Calculated properties

| formula | symmetry | system | method | remark | result | measured |
|---|---|---|---|---|---|---|
| monoclinic Ge3 O8 Si1 | P2 | (001) in-plane biaxial strain of +1% | PET-OMat-S (machine-learned potential) | - | energy relative to the unstrained structure 2.399 meV atom⁻¹; average in-plane normal stress (+ tensile, − compressive) 4.126 GPa | - |
| rutile NiF2 | P42/mnm | - | PBE | not the ground state | maximum local spin moment 1.717 Bohr magnetons | ordered moment = 2 μB (rutile, for Ni) |
| YGaAl2N4 | C2/m | +1% uniaxial strain along [100] | LDA | - | average volume per atom 10.0 Å^3/atom | - |
| monoclinic Cl3 In4 P3 | Cm | - | PBE | - | formation energy per atom -0.44 eV per atom | - |
| hexagonal tungsten trioxide | P6/mmm | - | PBE0@PBE | - | calculated band-gap energy 2.80 eV | WO3 (hexagonal, P6/mmm): band gap = 2.74 eV (nanostructure, UV-vis diffuse reflectance) |
| trigonal Ga1 N2 Y1 | P3m1 | - | PET-OMAD-S (machine-learned potential) | - | bulk elastic modulus 127 GPa | - |
| VFe2Al | Fm-3m | - | revPBE | - | bulk elastic modulus 209 GPa | - |
| monoclinic C4 Hf1 Mo2 Ti1 | C2/m | under uniaxial strain of -3% in the [010] direction | r²SCAN+SOC | - | N(E) within ~0.2 eV of E_F 0.259 states/eV per atom | - |
| monoclinic Mo5 W3 | P2/m | - | PET-MAD-S 1.6 (machine-learned potential) | without LO-TO splitting | top zone-centre optical mode 225 cm-1 | - |
| trigonal In2 P1 Sb1 | P3m1 | - | PBEsol | without LO-TO splitting | top zone-centre optical mode 292 cm-1 | - |
| cubic Hg1 Pd2 Ti1 | Fm-3m | - | MS2 | doubtful: it includes the strain energy of another functional's geometry | formation energy per atom -0.46 eV per atom | - |
| 2H-tungsten diselenide | - | (0001) in-plane biaxial strain of +2% | PBE+D3(BJ) | - | unit-cell parameter a 3.343 Å; unit cell dimension c 12.68 Å; mass per unit volume 9.251 g cm⁻³; mean distance to the closest neighbouring atom 2.546 Å; shortest Se–neighbor distance in the first coordination shell 2.546 Å; maximum distance from Se to its first-shell neighbors 2.546 Å | unstrained WSe2 (P63/mmc): density = 9.2 g/cm³; unstrained WSe2 (hexagonal, P63/mmc): a = 3.29, c = 12.95 Å |
| orthorhombic O4 Ti1 V1 | Cmmm | [001] axis strained by -3%, remaining dimensions unchanged | PBEsol | - | magnetization M 0.17 μ_B/atom | - |
| Mo3HfS8 | P-6m2 | - | LDA | - | N(E) within ~0.4 eV of E_F 0.117 states/eV per atom | - |
| cubic Si5 Sn3 | P-43m | under an applied pressure of 2 GPa | PBEsol | - | direction-averaged hole mass m_h (harmonic mean) 0.185 mₑ | - |
| hexagonal Al1 In1 N2 | P-6m2 | - | MACE-MPA-0 (machine-learned potential) | without LO-TO splitting | top zone-centre optical mode 627 cm-1 | - |